DFT results

wurtzite InSb (space group P63mc) | r²SCAN+rVV10 | cell volume per atom 34.7 Å^3/atom; vs measured: InSb (F-43m): volume = 34.12 Å³/atom (diffraction)
Ca2MoO4 (space group Pbam) | r2SCAN meta-GGA | ΔE_f -2.76 eV atom⁻¹
WO₂ (space group Pbcn, No. 60) | r²SCAN+U | ΔE_f -1.96 eV atom⁻¹; vs measured: WO2 (P21/c): formation enthalpy = -570 kJ/mol, or -1.97 eV/atom (298 K)
BeAlBO₄ (space group Pnma, No. 62) | DD-RSH-CAM | offset of the lowest direct gap above the band gap calculated with DD-RSH-CAM 0.02 eV
Zr₂FeN (space group P6₃/mmc, No. 194) | r2SCAN meta-GGA | cell volume per atom 15.2 Å^3/atom
LiSm₂YTe₅ (space group Fddd, No. 70) | r2SCAN meta-GGA | ΔE_f -1.62 eV atom⁻¹
Zr₄TaB₂ (space group P6₃/mmc, No. 194) | r2SCAN meta-GGA | ρ 7.40 g/cm3 | formation energy ΔE_cp relative to the most competing phases 114 meV atom⁻¹ | cohesion energy 6.52 eV atom⁻¹ | total DOS at the Fermi energy 0.52 per eV per atom
Cd₂AsSe₄F (space group P2₁, No. 4) | r²SCAN+rVV10 | theoretical E_g^dir 1.14 eV
Ag₂RhCO₂F₆ (space group P1̄, No. 2) | r²SCANh | theoretical E_g^dir 1.42 eV | ρ 4.03 g/cm3
PrPtPb (space group F4̄3m, No. 216) | r2SCAN meta-GGA (remark: 4f moments left out; the magnetic order is undecided) | largest site-resolved magnetic moment 0.09 Bohr magnetons | magnetization 0.08 T | absolute DOS spin polarization at E_F 58 % | energy gain of the FM state over the most stable alternative spin configuration 4 meV per magnetic atom
MoNiIrSi₂ (space group Pnma, No. 62) | r2SCAN meta-GGA | theoretical band-gap energy 0.00 eV
Cr₂SnBi₄ (space group P4/mbm, No. 127) | r²SCAN+rVV10 | theoretical band-gap energy 0.00 eV
MgZr(BO₃)₂ (space group R3̄, No. 148) | r2SCAN meta-GGA | modulus of rigidity 82 GPa | Young's modulus E 209 GPa
U₂Ir₃Zn (space group P6₃/mmc, No. 194), (101̄2) slab | r2SCAN meta-GGA | vacuum work function 3.17 eV
C₇HN (space group Pnma, No. 62) | r2SCAN meta-GGA | ρ 1.88 g/cm3 | formation energy ΔE_cp relative to the most competing phases 117 meV atom⁻¹ | cohesion energy 6.65 eV atom⁻¹
Y₂ZrGeSe₆ (space group P1̄, No. 2) | r²SCAN+rVV10 | cell volume per atom 24.4 Å^3/atom